First-principles data

- In3P2As [I-4m2, no. 119]: GFN1-xTB (tight binding) elastic constant C44 26.11 GPa, Poisson's ratio (Hill average) 0.349, Vickers hardness (empirical estimate) 3.149 GPa, longitudinal speed of sound in a polycrystal 4.278 km/s, transverse speed of sound in a polycrystal 2.058 km/s, elastic Debye temperature 229.5 K
- intermetallic Cr4In [I4/m, no. 87]: PET-OMat-S (machine-learned potential) (remark: not the ground state) elastic constant C44 62.33 GPa, highest zone-centre vibration of the computed cell 292.1 cm⁻¹, Poisson's ratio (Hill average) 0.349, longitudinal speed of sound in a polycrystal 5.719 km/s, transverse speed of sound in a polycrystal 2.757 km/s, elastic Debye temperature 389.8 K
- intermetallic Ti2CoAl2 [I4mm, no. 107]: EAM (force field) elastic constant C44 43.63 GPa, Poisson's ratio (Hill average) 0.334, longitudinal speed of sound in a polycrystal 5.560 km/s, transverse speed of sound in a polycrystal 2.774 km/s, elastic Debye temperature 368.2 K
- molybdenum carbide (Mo2C) [P-3m1, no. 164]: MACE-MPA-0 (machine-learned potential) elastic constant C44 103.3 GPa, Poisson's ratio (Hill average) 0.327, longitudinal speed of sound in a polycrystal 6.778 km/s, transverse speed of sound in a polycrystal 3.440 km/s, elastic Debye temperature 496.4 K; vs measured: Mo2C (Pbcn): Poisson's ratio = 0.264 (ultrasonic pulse-echo), longitudinal speed of sound = 6.906 km/s (polycrystal, ultrasonic pulse-echo), transverse speed of sound = 3.905 km/s (polycrystal, ultrasonic pulse-echo); MoC0.5 (alloy, β): Debye temperature = 492 K (calorimetric, computed per mole of metal atoms, not per mole of all atoms, low-temperature specific heat)
- mercury indium gallium sulfide (HgInGaS4) [I-4, no. 82], (1,1) superlattice: PET-OMat-S (machine-learned potential) elastic constant C44 25.34 GPa, highest zone-centre vibration of the computed cell 328.7 cm⁻¹, Poisson's ratio (Hill average) 0.274, longitudinal speed of sound in a polycrystal 3.396 km/s, transverse speed of sound in a polycrystal 1.896 km/s, elastic Debye temperature 212.9 K
- TaNbZn4Tl2 [P4/mmm], 1 + 1 superlattice: SevenNet-l3i5 (machine-learned potential) elastic constant C44 42.54 GPa, Poisson's ratio (Hill average) 0.401, longitudinal speed of sound in a polycrystal 3.276 km/s, transverse speed of sound in a polycrystal 1.330 km/s, elastic Debye temperature 172.4 K
- Rb2CaMgSb2 [P-4m2]: GGA-PBEsol elastic constant C44 8.47 GPa, Poisson's ratio (Hill average) 0.262, longitudinal speed of sound in a polycrystal 3.188 km/s, transverse speed of sound in a polycrystal 1.811 km/s, elastic Debye temperature 181.0 K
- CuSiAsTe [R3m, no. 160]: PET-OMat-S (machine-learned potential) elastic constant C44 25.16 GPa, highest zone-centre vibration of the computed cell 349.0 cm⁻¹, Poisson's ratio (Hill average) 0.358, longitudinal speed of sound in a polycrystal 4.074 km/s, transverse speed of sound in a polycrystal 1.914 km/s, elastic Debye temperature 221.9 K
- NbVRu3Ge2 [R3m], 1 + 1 superlattice: PET-OMat-S (machine-learned potential) elastic constant C44 81.23 GPa, highest zone-centre vibration of the computed cell 251.4 cm⁻¹, Poisson's ratio (Hill average) 0.321, longitudinal speed of sound in a polycrystal 5.929 km/s, transverse speed of sound in a polycrystal 3.044 km/s, elastic Debye temperature 407.8 K
- intermetallic Mn4Al2InGa [P4/mmm, no. 123], (1,1) superlattice: PET-OMat-S (machine-learned potential) elastic constant C44 86.30 GPa, Poisson's ratio (Hill average) 0.237, longitudinal speed of sound in a polycrystal 5.451 km/s, transverse speed of sound in a polycrystal 3.202 km/s, elastic Debye temperature 436.1 K
- YInAl2 [P4/mmm]: PET-OMat-S (machine-learned potential) elastic constant C44 42.18 GPa, Poisson's ratio (Hill average) 0.241, longitudinal speed of sound in a polycrystal 4.812 km/s, transverse speed of sound in a polycrystal 2.810 km/s, elastic Debye temperature 334.5 K
- BiSeCl [P63mc, no. 186]: rev-vdW-DF2 elastic constant C44 10.24 GPa, Poisson's ratio (Hill average) 0.270
- intermetallic TaAu4Ag [P4/mmm, no. 123]: PET-MAD-S 1.6 (machine-learned potential) elastic constant C44 41.90 GPa, highest zone-centre vibration of the computed cell 160.3 cm⁻¹, Poisson's ratio (Hill average) 0.374, longitudinal speed of sound in a polycrystal 3.198 km/s, transverse speed of sound in a polycrystal 1.432 km/s, elastic Debye temperature 184.9 K
- iridium cobalt germanide (IrCoGe) [P4/nmm, no. 129]: PET-OMat-S (machine-learned potential) elastic constant C44 3.27 GPa, highest zone-centre vibration of the computed cell 286.9 cm⁻¹, Poisson's ratio (Hill average) 0.435
- hafnium niobium nitride (HfNb2N) [P4/nmm, no. 129]: PET-OMAD-S (machine-learned potential) elastic constant C44 39.33 GPa, Poisson's ratio (Hill average) 0.360, longitudinal speed of sound in a polycrystal 4.895 km/s, transverse speed of sound in a polycrystal 2.290 km/s, elastic Debye temperature 313.3 K
- intermetallic Cr4Mn6AlIn [P4/mmm, no. 123], (1,1) superlattice: MACE-MPA-0 (machine-learned potential) elastic constant C44 104.7 GPa, Poisson's ratio (Hill average) 0.208, longitudinal speed of sound in a polycrystal 5.654 km/s, transverse speed of sound in a polycrystal 3.434 km/s, elastic Debye temperature 485.9 K
- WMoAsPBr2 [P3m1, no. 156], (1,1) superlattice: SevenNet-0+D3(BJ) (machine-learned potential) (remark: doubtful: it relaxed to a cell whose proportions differ from the given one's by over 8%) elastic constant C44 4.04 GPa, highest zone-centre vibration of the computed cell 468.2 cm⁻¹, Poisson's ratio (Hill average) 0.379
- SmCoGe [P4/nmm]: MACE-MPA-0 (machine-learned potential) elastic constant C44 38.71 GPa, highest zone-centre vibration of the computed cell 227.2 cm⁻¹, Poisson's ratio (Hill average) 0.266, longitudinal speed of sound in a polycrystal 4.094 km/s, transverse speed of sound in a polycrystal 2.313 km/s, elastic Debye temperature 285.1 K
- intermetallic Ta2MoFe [P4/mmm, no. 123]: EAM (force field) elastic constant C44 84.90 GPa, Poisson's ratio (Hill average) 0.334, longitudinal speed of sound in a polycrystal 4.471 km/s, transverse speed of sound in a polycrystal 2.235 km/s, elastic Debye temperature 300.1 K
- Zr4CoPt [I422]: PET-OMat-S (machine-learned potential) elastic constant C44 28.56 GPa, Poisson's ratio (Hill average) 0.430, longitudinal speed of sound in a polycrystal 4.114 km/s, transverse speed of sound in a polycrystal 1.443 km/s, elastic Debye temperature 181.5 K
- intermetallic TiCdMg2 [P4/mmm, no. 123]: SevenNet-0 (machine-learned potential) elastic constant C44 23.35 GPa, highest zone-centre vibration of the computed cell 232.0 cm⁻¹, Poisson's ratio (Hill average) 0.370
- Ru3AsP [P-3m1, no. 164], (2,2) superlattice: PET-OMAD-S (machine-learned potential) elastic constant C44 110.5 GPa, Poisson's ratio (Hill average) 0.358, longitudinal speed of sound in a polycrystal 5.620 km/s, transverse speed of sound in a polycrystal 2.645 km/s, elastic Debye temperature 365.7 K
- Al2S2Te [I41md, no. 109]: PET-OMat-S (machine-learned potential) elastic constant C44 17.41 GPa, highest zone-centre vibration of the computed cell 461.5 cm⁻¹, Poisson's ratio (Hill average) 0.217, longitudinal speed of sound in a polycrystal 3.910 km/s, transverse speed of sound in a polycrystal 2.351 km/s, elastic Debye temperature 260.4 K
- A-type Y2O3 [P-3m1, no. 164]: r²SCAN elastic constant C44 88.35 GPa, Poisson's ratio (Hill average) 0.346, longitudinal speed of sound in a polycrystal 6.337 km/s, transverse speed of sound in a polycrystal 3.072 km/s, elastic Debye temperature 431.3 K; vs measured: Y2O3 (Ia-3): longitudinal speed of sound = 6.876 km/s (polycrystal, 99.99% dense, ultrasonic pulse-echo), transverse speed of sound = 3.712 km/s (polycrystal, 99.7% dense, ultrasonic), Debye temperature = 460 K (approximate); Y2O3 (cubic, Ia-3): Poisson's ratio = 0.29 (polycrystal)
- intermetallic MgCoPtIn [P4/mmm, no. 123], (1,1) superlattice: MACE-MPA-0 (machine-learned potential) elastic constant C44 84.50 GPa, Poisson's ratio (Hill average) 0.356, longitudinal speed of sound in a polycrystal 4.017 km/s, transverse speed of sound in a polycrystal 1.899 km/s, elastic Debye temperature 253.8 K
- GeS2 [I-42d]: optB88-vdW (remark: doubtful: it relaxed to a cell whose proportions differ from the given one's by over 8%) elastic constant C44 31.14 GPa, Poisson's ratio (Hill average) 0.220, longitudinal speed of sound in a polycrystal 3.839 km/s, transverse speed of sound in a polycrystal 2.299 km/s, elastic Debye temperature 263.5 K; vs measured: GeS2 (amorphous): Debye temperature = 170 K (low-temperature limit)
- LaScPd2Ga2 [P-3m1]: PET-OMAD-S (machine-learned potential) elastic constant C44 10.37 GPa, Poisson's ratio (Hill average) 0.401, longitudinal speed of sound in a polycrystal 3.886 km/s, transverse speed of sound in a polycrystal 1.579 km/s, elastic Debye temperature 197.7 K
- intermetallic Mg4PdPtCu6 [R-3m, no. 166], (1,1) superlattice: MACE-MPA-0 (machine-learned potential) elastic constant C44 40.93 GPa, Poisson's ratio (Hill average) 0.304, longitudinal speed of sound in a polycrystal 4.729 km/s, transverse speed of sound in a polycrystal 2.507 km/s, elastic Debye temperature 337.2 K
- AlB2-type NbB2 [P6/mmm]: PET-OMAD-S (machine-learned potential) elastic constant C44 219.6 GPa, Poisson's ratio (Hill average) 0.207, longitudinal speed of sound in a polycrystal 8.462 km/s, transverse speed of sound in a polycrystal 5.145 km/s, elastic Debye temperature 810.3 K; vs measured: Debye temperature = 606 K (calorimetric, low temperature, acoustic modes only convention, low-temperature heat capacity)
- Cd4S2SeTe [I-4, no. 82]: Stillinger-Weber (force field) elastic constant C44 36.29 GPa, highest zone-centre vibration of the computed cell 360.6 cm⁻¹, Poisson's ratio (Hill average) 0.254, longitudinal speed of sound in a polycrystal 4.221 km/s, transverse speed of sound in a polycrystal 2.422 km/s, elastic Debye temperature 264.9 K
- intermetallic MnNi2Pd2Cu3 [P4/mmm, no. 123], (2,2) superlattice: PET-OMat-S (machine-learned potential) (remark: not the ground state) elastic constant C44 97.90 GPa, Poisson's ratio (Hill average) 0.335, longitudinal speed of sound in a polycrystal 4.744 km/s, transverse speed of sound in a polycrystal 2.362 km/s, elastic Debye temperature 338.8 K
- EuLiTeH [P4/nmm, no. 129]: SevenNet-0 (machine-learned potential) elastic constant C44 22.66 GPa, highest zone-centre vibration of the computed cell 800.8 cm⁻¹, Poisson's ratio (Hill average) 0.299, longitudinal speed of sound in a polycrystal 3.196 km/s, transverse speed of sound in a polycrystal 1.711 km/s, elastic Debye temperature 208.0 K